Simulation summary

formula & space group & system & theory & remark & result & measured \\
\hline
Mo$_6$NbTi & P4/mmm & - & v2-sregTM & - & density of states N(E) averaged over approximately E$_F$ ± 0.4 eV 0.650 states/eV per atom & - \\
Pt2PdIn4 & R-3m & (10-11) surface, 7.2 Å film & HSE & - & vacuum work function 4.20 eV & - \\
AlSiO$_3$ & P$\bar{3}$1m & - & r²SCAN & - & bulk elastic modulus 170 GPa & - \\
NiTeO & P4/nmm & Cu on the Ni site ($\mathrm{Cu_{Ni}}$), sublattice concentration 1/8 & GGA-PBEsol & - & a-axis lattice constant 3.752 angstrom; c-axis length 7.381 angstrom; ⟨d⟩ from the doped site to its 4 NNs 2.143 angstrom; change in average atomic volume -1.229 % & - \\
PuCl$_3$ & P6$_3$/m & (0001) surface plane, d$_{slab}$ = 8.3 Å & r²SCAN & doubtful: it includes the strain energy of another functional's geometry & E$_{surf}$ 0.20 J m⁻² & - \\
Co$_3$Mn & P$\bar{6}$m2 & - & GGA-PBEsol & doubtful & density of states N(E) averaged over approximately E$_F$ ± 0.2 eV 1.378 states/eV per atom; Fermi velocity averaged over the Fermi surface 2.680 10⁵ m/s; spin polarization near the Fermi level 7.26 %; shear modulus (VRH average) 137.4 GPa; polycrystalline Young's modulus (Hill) 346.4 GPa; C11 434.1 GPa & - \\
ScAuSi & P-6m2 & (11-20) surface, 8.4 Å film & r²SCAN & - & vacuum work function 4.29 eV & - \\
BiGa$_2$In$_6$ & C2/m & (100) surface plane, d$_{slab}$ = 9.6 Å & HSE & doubtful & density of states N(E) averaged over approximately E$_F$ ± 0.2 eV 0.353 states/eV per atom & - \\
La5GaSe4 & I4/m & - & HISS & - & computed electronic band gap 0.00 eV & - \\
Au$_5$PdCa$_6$ & Cmmm & - & r²SCAN & - & density of states N(E) averaged over approximately E$_F$ ± 0.4 eV 0.547 states/eV per atom & - \\
MgSn7O8 & Amm2 & - & SevenNet-0+D3(BJ) (machine-learned potential) & without LO-TO splitting & highest optical phonon frequency at Γ 504 cm^-1 & - \\
PdNiAuIn2 & P3m1 & (11-20) surface, 6.6 Å film & HISS & - & computed electronic band gap 0.00 eV & - \\
SnSi$_7$C$_2$Ge$_6$ & Imm2 & neutral vacant Si site ($\mathrm{Va_{Si}}$) (next to 2 C and 2 Ge), 32-atom supercell, elemental reference states & HSE & doubtful: it includes the strain energy of another functional's geometry & E$_{form}$ 0.49 eV & - \\
Zr4InSiC2 & P-6m2 & (11-20) surface, 6.6 Å film & GGA-PBEsol & - & E$_{surf}$ 2.07 J m⁻² & - \\
3R-InAgO$_2$ & - & - & B3PW91 & - & computed largest energy gap near the Fermi level 1.963 eV; computed energy of the lowest unoccupied state relative to the highest occupied state 1.963 eV & band gap = 2.05 eV (3-layer polytype, powder, diffuse reflectance) \\
HgBa$_2$AsSb & P2$_1$/m & - & optB88-vdW & - & computed minimum direct band gap 0.250 eV & - \\
Ni2Ga2Al & P-3m1 & (11-20) surface, 6.0 Å film & TASK & - & vacuum work function 4.60 eV & - \\
Zn$_2$CdMg$_2$S$_5$ & I$\bar{4}$m2 & (100) surface plane, d$_{slab}$ = 3.9 Å & GGA-PBEsol & - & E$_{surf}$ 0.46 J m⁻² & - \\
full-Heusler SnPd$_2$Ti & - & (110) surface plane, d$_{slab}$ = 4.5 Å & TM & - & vacuum work function 4.30 eV & - \\
Ti3Ni4 & R-3 & Zr substituting for Ti, 1 in 12 & GGA-PBEsol & - & density of states N(E) averaged over approximately E$_F$ ± 0.4 eV 0.861 states/eV per atom & - \\
Rh$_6$B$_2$Sn$_3$Bi$_2$ & P$\bar{6}$2m & Fe on the Rh site ($\mathrm{Fe_{Rh}}$), sublattice concentration 1/12 & LDA & - & density of states N(E) averaged over approximately E$_F$ ± 0.4 eV 0.455 states/eV per atom & - \\
TiNb$_2$Se$_6$ & C2/m & nanosheet, thickness 1 layer & LDA & - & vacuum work function 5.27 eV & - \\
V$_2$O$_5$ & Cc & - & GGA-PBEsol & - & computed largest energy gap near the Fermi level 1.443 eV; computed energy of the lowest unoccupied state relative to the highest occupied state 1.443 eV & V2O5 (Pmmn): band gap = 2.3 eV \\
InNi$_2$La$_2$ & P4/mbm & (100) surface plane, d$_{slab}$ = 3.8 Å & GGA-PBEsol & - & E$_{surf}$ 1.09 J m⁻² & - \\